ferroelectric LiTaO3 [R3c] was studied in r²SCAN+rVV10, where its cell volume per atom equals 10.4 A^3/atom. Experiment gives LiTaO3 (R3c) a volume of 10.56 Å³/atom (diffraction). the (0001) tungsten(IV) sulfide surface [No. 190] was studied in r²SCAN+D4, where its surface formation energy equals 0.14 J/m^2.